Simulation summary

Formula & Space group & Case & Theory & Remark & Result & lab value \\
\hline
Sc3ZrON3 & P4mm & - & r2SCAN & - & calculated density 5.14 g/cm^3; cohesive energy Ec 6.78 eV/atom; D(EF) 0.221 per eV per atom & - \\
(ClF4)(BF4) & Amm2, No. 38 & (011)-oriented surface & r²SCAN+rVV10 & perhaps lowered by a distortion & specific surface energy 0.30 J m⁻² & - \\
AgSbTe4 & Cmcm & - & rev-vdW-DF2 & - & cell volume per atom 29.4 Å³ per atom & - \\
GeSb4Te6I2 & C2221 & - & r2SCAN & - & E_form -0.15 eV/atom & - \\
Mn2TiGe & Fm-3m, No. 225 & - & r2SCAN & - & B0 95 GPa & - \\
Mn5Fe2 & C2/c, No. 15 & - & r2SCAN & - & cell volume per atom 13.3 Å³ per atom & - \\
Ba3P & P-31m & - & r²SCAN+rVV10 & - & maximum on-site magnetic moment 0.02 Bohr magnetons; saturation magnetization 0.00 T; magnitude of the spin polarisation P at the Fermi energy 0.00 % & - \\
nickel(II) sulfide & Fm-3m, No. 225 & - & r²SCAN, at 300 K with vibrations & - & V(300 K) from r2SCAN with phonon contributions 14.23 Å³ per atom & NiS (R3m): volume 14.02 Å³/atom (diffraction) \\
AlB2-type ScB2 & P6/mmm & - & r2SCAN & - & shear elastic modulus 204.1 GPa; E 455 GPa & Young's modulus 480 GPa (experiment quoted from Levchenko et al.) \\
KGeSb & P63mc, No. 186 & - & r²SCAN+rVV10 & - & E_form -0.33 eV/atom & - \\
Sr3LaGa2Ir2As2O6 & P4mm, No. 99 & - & r2SCAN & - & computed energy band gap 0.00 eV & - \\
Ti4NbTe4 & I4/m, No. 87 & - & vdW-DF-cx & - & cell volume per atom 21.0 Å³ per atom & - \\
hafnium trisulfide & P21/m, No. 11 & - & HSE06+D3 & - & computed smallest direct gap 1.97 eV; calculated density 5.83 g/cm^3; energy relative to competing phases -75 meV per atom & density 5.7 g/cm³; HfS3 (monoclinic ZrSe3-type, P21/m): smallest direct gap 2.3 eV (nanostructure, UV-vis-NIR absorption) \\
NaLi2In3Se3S3 & P31m, No. 157 & - & r²SCAN+rVV10 & - & cell volume per atom 20.9 Å³ per atom & - \\
beta-boron oxide & - & - & HSE06 & - & computed energy band gap 10.64 eV & B2O3 (amorphous): optical gap 7.2 eV \\
ordered KIn0.5Ga0.5Sn2 & Cc, No. 9 & (11-2)-oriented surface & r²SCAN+rVV10 & perhaps lowered by a distortion & specific surface energy 0.63 J m⁻² & - \\